We ran PET-OMAD-S (machine-learned potential) on AlBN2 [P-4m2] and found that its isotropic average of the lattice thermal conductivity tensor at 300 K is 119.0 W/mK, its lattice contribution to the thermal conductivity normal to the c axis at 300 K is 137.7 W/mK, its c-axis lattice thermal conductivity at 300 K is 81.43 W/mK and its κ_l,avg (300 K, no isotope scattering) is 122.1 W/mK.

We ran PET-MAD-S 1.6 (machine-learned potential) on rhombohedral germanium monotelluride (+1% biaxial strain in the (0001) plane) and found that its isotropic average of the lattice thermal conductivity tensor at 300 K is 3.780 W/mK, its lattice contribution to the thermal conductivity normal to the c axis at 300 K is 4.435 W/mK, its c-axis lattice thermal conductivity at 300 K is 2.470 W/mK and its κ_l,avg (300 K, no isotope scattering) is 3.903 W/mK. Experiment gives GeTe (rhombohedral, R3m) a thermal conductivity of 8 W/(m K) (300 K, total, p-type with high carrier concentration). Experiment gives unstrained GeTe (R3m) a thermal conductivity of 7 W/(m K) (300 K) and a thermal conductivity of 4.4 W/(m K).

We ran PET-MAD-S 1.6+D3(BJ) (machine-learned potential) on ZnMgSi2P4 [I-4] and found that its isotropic average of the lattice thermal conductivity tensor at 300 K is 19.75 W/mK, its lattice contribution to the thermal conductivity normal to the c axis at 300 K is 19.95 W/mK, its c-axis lattice thermal conductivity at 300 K is 19.36 W/mK and its κ_l,avg (300 K, no isotope scattering) is 20.45 W/mK.

We ran PET-OMat-S (machine-learned potential) on GaBP2 [P-4m2] (+1.2% biaxial strain in the (110) plane) and found that its isotropic average of the lattice thermal conductivity tensor at 300 K is 65.68 W/mK, its lattice contribution to the thermal conductivity normal to the c axis at 300 K is 72.82 W/mK, its c-axis lattice thermal conductivity at 300 K is 51.40 W/mK and its κ_l,avg (300 K, no isotope scattering) is 71.20 W/mK.

When InAgSiTe4 [I-4] is calculated with GGA-PBEsol (remark: doubtful: two programs disagree under PBEsol), the isotropic average of the lattice thermal conductivity tensor at 300 K is 2.034 W/mK, the c-axis lattice thermal conductivity at 300 K is 1.744 W/mK and the κ_l,avg (300 K, no isotope scattering) is 2.071 W/mK.

When GeSi2 [Imma] (+1% uniaxial strain along [010]) is calculated with PET-OMat-S (machine-learned potential), the isotropic average of the lattice thermal conductivity tensor at 300 K is 47.86 W/mK and the κ_l,avg (300 K, no isotope scattering) is 53.68 W/mK.

We ran PET-OMat-S (machine-learned potential) on lanthanum oxyselenide [P-3m1] (at 2 GPa) and found that its isotropic average of the lattice thermal conductivity tensor at 300 K is 9.198 W/mK, its lattice contribution to the thermal conductivity normal to the c axis at 300 K is 9.843 W/mK, its c-axis lattice thermal conductivity at 300 K is 7.907 W/mK and its κ_l,avg (300 K, no isotope scattering) is 9.372 W/mK.

We ran PET-OMAD-S (machine-learned potential) on zinc blende ZnS [F-43m] and found that its isotropic average of the lattice thermal conductivity tensor at 300 K is 45.95 W/mK and its κ_l,avg (300 K, no isotope scattering) is 53.91 W/mK. When it is measured, the thermal conductivity is 26.6 W/(m K) (sphalerite).

When CdI2-type hafnium diselenide (-3.6% biaxial strain in the (0001) plane) is calculated with PET-OMat-S+D3(BJ) (machine-learned potential), the isotropic average of the lattice thermal conductivity tensor at 300 K is 8.842 W/mK, the lattice contribution to the thermal conductivity normal to the c axis at 300 K is 12.02 W/mK, the c-axis lattice thermal conductivity at 300 K is 2.478 W/mK and the κ_l,avg (300 K, no isotope scattering) is 8.997 W/mK.

We ran PET-MAD-S 1.6 (machine-learned potential) on anatase TiO2 [I41/amd] and found that its isotropic average of the lattice thermal conductivity tensor at 300 K is 7.952 W/mK, its lattice contribution to the thermal conductivity normal to the c axis at 300 K is 9.634 W/mK, its c-axis lattice thermal conductivity at 300 K is 4.587 W/mK and its κ_l,avg (300 K, no isotope scattering) is 7.971 W/mK. In experiments on TiO2 (I41/amd), the thermal conductivity is 13.9 W/(m K) (film, 345 nm, in the basal plane, 295 K, beam-offset time-domain thermoreflectance) and the thermal conductivity is 4.3 W/(m K) (film, 345 nm, along c, 295 K, time-domain thermoreflectance). In experiments on TiO2 (anatase, I41/amd), the thermal conductivity is 5.7 W/(m K) (300 nm polycrystalline sputtered film, through-thickness, electrical conductivity below 3 S/m, pulsed light heating thermoreflectance).

We ran PET-OMat-S (machine-learned potential) on GaAl2P3 [I-4m2] (at 2 GPa) and found that its isotropic average of the lattice thermal conductivity tensor at 300 K is 42.68 W/mK, its lattice contribution to the thermal conductivity normal to the c axis at 300 K is 47.29 W/mK and its κ_l,avg (300 K, no isotope scattering) is 43.65 W/mK.

We ran PET-OMAD-S (machine-learned potential) on ZnMg2O3 [I4/mmm] and found that its isotropic average of the lattice thermal conductivity tensor at 300 K is 14.11 W/mK, its lattice contribution to the thermal conductivity normal to the c axis at 300 K is 15.90 W/mK, its c-axis lattice thermal conductivity at 300 K is 10.52 W/mK and its κ_l,avg (300 K, no isotope scattering) is 14.54 W/mK.

When Li2RbBN2 [I4/mmm] is calculated with r²SCAN, the isotropic average of the lattice thermal conductivity tensor at 300 K is 3.165 W/mK, the lattice contribution to the thermal conductivity normal to the c axis at 300 K is 3.681 W/mK and the κ_l,avg (300 K, no isotope scattering) is 3.192 W/mK.

When Zn4STe3 [Pmm2] is calculated with PET-MAD-S 1.6 (machine-learned potential), the isotropic average of the lattice thermal conductivity tensor at 300 K is 11.39 W/mK and the κ_l,avg (300 K, no isotope scattering) is 11.82 W/mK.

When wolframite-type ScNbO4 [P2/c] is calculated with PET-OMAD-S (machine-learned potential), the isotropic average of the lattice thermal conductivity tensor at 300 K is 6.953 W/mK and the κ_l,avg (300 K, no isotope scattering) is 6.955 W/mK.

When Ga2MgSiN4 [I-42m] is calculated with PET-MAD-S 1.6 (machine-learned potential), the isotropic average of the lattice thermal conductivity tensor at 300 K is 81.63 W/mK, the lattice contribution to the thermal conductivity normal to the c axis at 300 K is 84.58 W/mK, the c-axis lattice thermal conductivity at 300 K is 75.71 W/mK and the κ_l,avg (300 K, no isotope scattering) is 87.54 W/mK.